| crystal | space group | case | functional | remark | result | experiment |
|---|---|---|---|---|---|---|
| Y₃GeN | Cmcm, #63 | - | r²SCAN | - | largest atomic magnetic moment 0.11 Bohr magnetons; μ_0M_s 0.00 T; unsigned degree of spin polarisation at EF 0.00 % | - |
| ilmenite-type MgSnO3 | R-3 | (0001) surface | r²SCAN | - | ΔE_H* (anion site) 1.55 eV | - |
| Nb₃Be₂B₂ | Immm, #71 | - | GGA-PBEsol | - | heat of formation -0.59 eV per atom | - |
| Na₂Zn₃SnP₄ | Cm, #8 | - | r2SCAN+rVV10 | - | heat of formation -0.41 eV per atom | - |
| Ga2BiTe | P4/mmm | - | r2SCAN+rVV10 | with most of the surface rearranged | elongation of the equilibrium morphology 1; particle flatness (Wulff model) 1.2; mean specific surface energy of the Wulff polyhedron 0.42 J/m^2; E_form (5 nm NP) 0.039 eV per atom; {001} Wulff area fraction 0.0 % | - |
| Li₂MnGeO₄ | Pmn2₁, #31 | - | r2SCAN+U | - | largest atomic magnetic moment 4.07 Bohr magnetons; μ_0M_s 0.00 T; energy gain of the FM state over the most stable alternative spin configuration -4 meV per magnetic atom | - |
| Cu₂Sb | P4/nmm, #129 | - | GGA-PBEsol | - | atomic volume 15.8 Å³ per atom | volume = 16.28 Å³/atom (diffraction) |
| NaSr2AlP3 | C2/m | - | r2SCAN+rVV10 | - | atomic volume 23.7 Å³ per atom | - |
| BiInTe | Pnma, #62 | - | the study of doping limits (r2SCAN+rVV10, against HSE06's band edges) | - | depth of the n-type pinning level below the bottom of the conduction band -0.20 eV; p-type Fermi-level pinning energy above the valence-band maximum -0.16 eV | - |
| zincblende BeSe | F-43m, #216 | - | r²SCAN | - | G 57 GPa; Young's modulus 138 GPa | - |
| HgCdTe2 | R3m | - | r²SCAN | - | heat of formation -0.38 eV per atom | - |
| YHf₂N₃ | P6₃/mmc, #194 | (0001) slab | r²SCAN | - | E_surf 1.99 J/m^2 | - |
| zircon-type LuVO4 | I41/amd | - | derived from a search for surface states (r2SCAN) | - | bulk bandgap retention at the surface with a semilocal functional 88 % | - |
| ZnZr₆N₄ | Cmcm, #63 | - | r2SCAN+rVV10 | - | mass density 7.12 g/cc; energy relative to the most stable decomposition products 18 meV atom⁻¹; E_coh 6.73 eV per atom; DOS at EF 0.34 per eV per atom | - |
| Ta2V3Si3 | Ibam | (011) surface | r²SCAN | - | vacuum work function 4.16 eV | - |
| CsBF₄ | Pnma, #62 | - | r2SCAN+rVV10 | - | bulk modulus 20 GPa | - |
| WAs₂Te₂O₁₀ | C2/c, #15 | (001) slab | r²SCAN | on (001), next to O and Te | r2SCAN E_act for surface dissociation of H₂ (gas-phase initial state) 1.224 eV; r2SCAN dissociative adsorption energy of H₂ (adjacent fragments) 0.05 eV; r²SCAN transition state energy for dissociative chemisorption of H₂ 1.22 eV | - |
| moissanite-6H (SiC) | - | silicon-site cobalt (Co(Si)) | r2SCAN, against HSE06's band edges | - | donor depth below Ec 1.57 eV; acceptor level above the VBM 1.81 eV; energy separation between the deepest defect level and the nearest band edge 1.34 eV | - |
| Ga₂AlTe₃ | C2/m, #12 | - | vdW-DF3-opt2 | - | vacuum level offset ΔE_vac between the two sides of an isolated layer 0.00 eV | - |
| CaGeSe₂ | P2₁/c, #14 | - | r2SCAN+rVV10 | - | hole effective mass in the lightest direction 0.22 m_e; hole effective mass in the heaviest direction 0.32 m_e; depth of the highest opposite-spin valence state below the valence band maximum 0.00 eV; splitting between the top two valence bands at the VBM 0.26 eV | - |
| BaSrMgSi2O7 | P21 | - | HSE | - | calculated band-gap energy 6.30 eV | - |
| RbBi3O4I2 | Amm2 | - | r²SCAN | - | G 20 GPa; Young's modulus 51 GPa | - |
| Ta₄FeGe | P4/mcc, #124 | - | r²SCAN | - | net magnetization 0.00 μB/atom | - |
| BaCaTi₂O₆ | Amm2, #38 | (100) slab | r²SCAN | - | IP 4.58 eV | - |